r2SCAN meta-GGA run on NbWRu2Ni2 (Imm2) finished: mean atomic volume = 13.7 Å3/atom
PET-OMat-S (machine-learned potential) run on orthorhombic Nb2TiN3 (Immm), -3% biaxial strain in the (100) plane finished: mean atomic volume = 10.2 Å3/atom
EAM (force field) run on monoclinic NiAu2 (C2/m), at 4 GPa finished: mean atomic volume = 14.7 Å3/atom
rVV10 run on NbW2Te6 (Cm) finished: mean atomic volume = 26.9 Å3/atom
rSCAN run on rock-salt InAs (Fm-3m) finished: mean atomic volume = 23.0 Å3/atom [measured: InAs (F-43m): volume = 27.79 Å³/atom (diffraction)]
PET-OMAD-S (machine-learned potential) run on tetragonal MgPd6Al (P4/mmm) finished: mean atomic volume = 14.6 Å3/atom
HISS run on Pd2BiTe (P-6m2), +1.2% uniaxial strain along [1-100] finished: mean atomic volume = 21.8 Å3/atom
SevenNet-l3i5 (machine-learned potential) run on Au4In3Sb3 (P3m1), -1% biaxial strain in the (0001) plane finished: mean atomic volume = 24.8 Å3/atom
BEEF-vdW run on hexagonal ordered Mg0.875Zn0.125 (P-6m2), +0.5% uniaxial strain along [1-100] finished: mean atomic volume = 21.8 Å3/atom
HSE06 hybrid DFT run on tetragonal Ag8Ni (I4/mmm), +3% biaxial strain in the (001) plane finished: mean atomic volume = 17.1 Å3/atom
PET-OMat-S (machine-learned potential) run on rhombohedral ordered Mg0.2Cd0.8S0.6Te0.4 (R3m) finished: mean atomic volume = 29.6 Å3/atom
r2SCAN meta-GGA run on monoclinic CaWS4 (P2/c) finished: mean atomic volume = 22.2 Å3/atom
r2SCAN+SOC run on tetragonal Hf4Ru5Li (P4/mmm) finished: mean atomic volume = 16.0 Å3/atom
r2SCAN+D3(BJ) run on orthorhombic TiBr2I2 (Cmmm) finished: mean atomic volume = 32.3 Å3/atom
r2SCAN meta-GGA run on CSi4 (Imm2) finished: mean atomic volume = 15.6 Å3/atom
r2SCAN meta-GGA run on monoclinic Ag2ZnSiS4 (Pc), +1% uniaxial strain along [001] finished: mean atomic volume = 20.9 Å3/atom
r2SCAN meta-GGA run on tetragonal ZrTi2Si2 (P4/mbm) finished: mean atomic volume = 16.3 Å3/atom
optB88-vdW run on rhombohedral C5As4 (R3c) finished: mean atomic volume = 22.7 Å3/atom
PBEsol+SOC run on tetragonal MgLi2SnSe4 (I-4) finished: mean atomic volume = 25.4 Å3/atom
r2SCAN meta-GGA run on tetragonal CsK2InBr4 (I4/mmm), at 1 GPa finished: mean atomic volume = 37.7 Å3/atom
MACE-MPA-0 (machine-learned potential) run on hexagonal SiS2 (P6322) finished: mean atomic volume = 29.4 Å3/atom [measured: SiS2 (I-42d): volume = 21.34 Å³/atom (diffraction)]
PET-OMAD-S+D3(BJ) (machine-learned potential) run on tetragonal NOIF4 (I4cm), at 1 GPa finished: mean atomic volume = 15.1 Å3/atom
rigid-ion Morse (force field) run on SrMg2Ti2O7 (Cm) (remark: doubtful) finished: mean atomic volume = 11.2 Å3/atom
r2SCAN meta-GGA run on rhombohedral ordered GeS0.25Se0.25Te0.5 (R3m), R3m order with 40% unlike pairs finished: mean atomic volume = 25.0 Å3/atom